Computed values

AsO2 (Pnma); r²SCANh; theoretical band-gap energy 5.47 eV
B1 CsH, spin polarization neglected; r²SCAN+rVV10; volume 31.1 A^3/atom [observed: CsH (Fm-3m): volume 32.40 Å³/atom (diffraction)]
orthorhombic CeRh4In3 (Cmmm, #65); DFT (PBE); shear modulus 21 GPa; modulus of elasticity 60 GPa
hexagonal RbPbLu4Te4 (P63/mmc, #194); DFT (r2SCAN); shear modulus 27 GPa; modulus of elasticity 67 GPa
monoclinic Ca3(CN2)Te2 (C2/m, #12); hybrid DFT (HSE06); theoretical band-gap energy 2.94 eV
monoclinic Ga(OH)F2 (C2, #5); r²SCAN+rVV10; magnetic moment per atom 0.00 μ_B/atom
rhombohedral VReF6 (R-3, #148); r²SCAN+U; density 5.32 g/cm³; formation energy ΔEcp relative to the most competing phases 61 meV atom⁻¹
cubic LiPtH3 (Pm-3m, #221); DFT (PBEsol); formation energy -0.39 eV/atom
hexagonal NaPd2Zn3 (P6/mmm, #191); DFT (r2SCAN); shear modulus 38 GPa; modulus of elasticity 99 GPa
MnCuSn (P4/nmm); DFT (r2SCAN); magnetic moment per atom 1.36 μ_B/atom
CsPbO(CO3) (Cm); DFT (r2SCAN); volume 17.6 A^3/atom
La2NiO4 (I4/mmm); r²SCAN linear response; magnon bandwidth from linear-response theory 183 meV; linear-response Curie–Weiss temperature ΘCW -553 K; spin-wave velocity (linear response) 75.9 km/s; molecular-field Néel point from a linear-response calculation 610 K [observed: La2NiO4 (phase not stated): Curie-Weiss temperature -500 K (approximate, high-temperature Curie-Weiss fit, magnetic susceptibility)]
rhombohedral NaCuF6 (R-3, #148); DFT (r2SCAN); volume 12.5 A^3/atom
triclinic Co2B2O5 (P-1, #2); DFT (r2SCAN); density 4.20 g/cm³; formation energy ΔEcp relative to the most competing phases 56 meV atom⁻¹
pyrite-type NiSe2 (Pa-3, #205), double counting: fixed, kelvin: 600; PBEsol+DMFT at 600 K with a fixed double counting; DMFT magnetic-ion character of the band-edge states (lesser of the two edge values, 0 if there is no gap or a broad band defines it) 0.0 %
Cs3Mo2Br9 (P-3m1); r²SCAN+U; maximum atomic magnetic moment μ_max 2.26 μB; μ_0M_s 0.00 T; E(lowest non-FM order) − E(FM) -15 meV per magnetic atom
cubic RaZrS3 (Pm-3m, #221); hybrid DFT (HSE06); theoretical band-gap energy 1.28 eV
orthorhombic TaVMo2B4 (Amm2, #38); DFT (r2SCAN); magnetic moment per atom 0.00 μ_B/atom
tetragonal ThSnOS2 (P4/nmm, #129); r²SCAN+rVV10; density 6.91 g/cm³; formation energy ΔEcp relative to the most competing phases 47 meV atom⁻¹; cohesive energy 5.97 eV/atom
orthorhombic PbLuCuS3 (Cmcm, #63), gap: HSE06, wavelength: 589, thickness: 500; r²SCAN+rVV10 with independent particles and HSE06's gap, at long wavelengths; static refractive index in the independent-particle approximation 2.89; zero-frequency birefringence at the independent-particle level 0.094
monoclinic K8Ni2W3O16 (C2, #5); r²SCAN+U; volume 19.4 A^3/atom
tetragonal KAgZn2F6 (P4/mmm, #123); hybrid DFT (HSE06); theoretical band-gap energy 4.81 eV
monoclinic CuAu3S2 (C2/c, #15); DFT (r2SCAN) (remark: the crystal is unstable); energy liberated on incorporation of O2 3.45 eV per molecule
rhombohedral perovskite LaGaO3, compare: mixture; LDA against the same mixture; E(compound) − E(competing-phase mixture) in DFT-LDA -36 meV atom⁻¹
tetragonal KBaFeH7 (P-421m, #113); DFT (r2SCAN); density 3.13 g/cm³; formation energy ΔEcp relative to the most competing phases -26 meV atom⁻¹; cohesive energy 2.73 eV/atom
Ba2ZrTiS6 (P63mc); r²SCAN+rVV10; theoretical band-gap energy 0.20 eV
hexagonal Hf5CuSn3 (P63/mcm, #193); DFT (PBEsol); density 12.16 g/cm³; DOS at the Fermi level 0.77 per eV per atom
rhombohedral MgMnFeOsO6 (R3, #146); DFT (r2SCAN); volume 10.6 A^3/atom
tetragonal LaCo2Sb2 (P4/nmm, #129); DFT (PBE); theoretical band-gap energy 0.00 eV
monoclinic CsSbO2 (C2/c, #15); DFT (r2SCAN); formation energy -1.64 eV/atom
tetragonal Sc2TiIr5B2 (P4/mbm, #127); DFT (r2SCAN); volume 13.6 A^3/atom
tetragonal Ni4O5 (I4/m, #87); DFT (r2SCAN); density 6.11 g/cm³; formation energy ΔEcp relative to the most competing phases 100 meV atom⁻¹; cohesive energy 4.68 eV/atom; DOS at the Fermi level 0.44 per eV per atom